First-principles data

Within Meep, on r2SCAN with the gap of HSE06, PbTi2SnO6 (R3m, no. 160) is found to have a metalens zone efficiency at 633 nm of 66 %.
Within DFT (r2SCAN), NiAlSi (Cmce) is found to have a width of the hyperbolic energy window of 0.00 eV, a C*_ab of 2, a lightness in CIE L*a*b* colour space of 75, a colour coordinate a* of -2, a b* component in CIE L*a*b* color space of 1 and a smallest eigenvalue of the plasma frequency tensor of 4.48 eV.
Lu3ZnAs3Te (I-43m) was studied in DFT (r2SCAN), where its average volume per atom equals 23.9 Å^3/atom.
Within r2SCANh, NaMg6GaO8 (Fm-3m, no. 225) is found to have an average volume per atom of 9.4 Å^3/atom.
Within DFT (r2SCAN), the La3Ga3Al2O12 (211) surface (Ia-3d, no. 230) (remark: may be polar) is found to have a γ_surf of 1.53 J m-2.
TbCuTe2 (P3m1, no. 156) was studied in the Hubbard-I limit (on PBEsol, with multiplets scaled to measurement), where its valence of the f ion in the Hubbard-I limit equals 3 and its energy cost of promoting an electron from the occupied bands into the f states within Hubbard-I equals 3.4 eV.
LiCu2 (Fd-3m) was studied in DFT (r2SCAN), where its total magnetic moment per atom equals 0.00 μB/atom.
Hf2Co3Ni (R-3m, no. 166) was studied in DFT (r2SCAN), where its total magnetic moment per atom equals 0.54 μB/atom.
CaSc2BC3 (Cmcm, no. 63) was studied in DFT (r2SCAN), where its enthalpy of formation equals -0.26 eV per atom.
Within DFT (PBEsol), Ni3CdZn2Al12 (P4/mmm, no. 123) is found to have a total magnetic moment per atom of 0.00 μB/atom.
the Hf2IrAl3 (21-30) surface (P6_3/mmc, no. 194) was studied in DFT (r2SCAN), where its workfunction equals 3.98 eV.
ordered CdSb0.75As0.25 (P2_1, no. 4) (temperature: 300) was studied in r2SCAN+rVV10, where its phonon thermal conductivity along the c axis at room temperature from r2SCAN Boltzmann transport calculations equals 0.84 W/mK.
Within r2SCAN+rVV10, Ba2HfTe2Se2 (Pbam, no. 55) is found to have an average volume per atom of 33.9 Å^3/atom.
Within hybrid DFT (HSE06), NdTeCl (P4/nmm, no. 129) is found to have an enthalpy of formation of -2.08 eV per atom.
Within r2SCAN+D4, IrTe2 (iridium ditelluride) (P-3m1, no. 164) is found to have an average volume per atom of 24.4 Å^3/atom. Measurements on IrTe2 (C2) find a volume of 23.77 Å³/atom (100 K, diffraction).
Within HSEsol, Cu2B2Se3S (Pmn2_1, no. 31) is found to have a calculated min. direct gap of 1.87 eV, a calculated energy gap including spin-orbit interaction of 1.61 eV, a crystal density of 5.46 g cm⁻³ and an energy relative to competing phases of 39 meV per atom.